In experiments on unstrained V2CGe (P63/mmc), the resistivity is 21 μΩ cm (295 K). MAX-phase V2CGe (+1.12% shear strain between [1-100] and [11-20]) was studied in r2SCAN, where its resistivity at 300 K equals 29.1 μΩ cm.

Within PBEsol, Mg2CdO3 in Immm is found to have a volume of 12.1 Å³/atom.